r²SCAN gives tetragonal HgSe (I4/mmm) (remark: doubtful: it relaxed to a cell whose proportions differ from the given one's by over 8%) a ΔH_f of -0.02 eV atom⁻¹. Experimentally, HgSe (F-43m) has a formation enthalpy of -46 kJ/mol (298 K, thermochemical tables).
HSE06 predicts that tetragonal Nb2CuO6 (P4_2/mnm) has a ΔH_f of -2.25 eV atom⁻¹.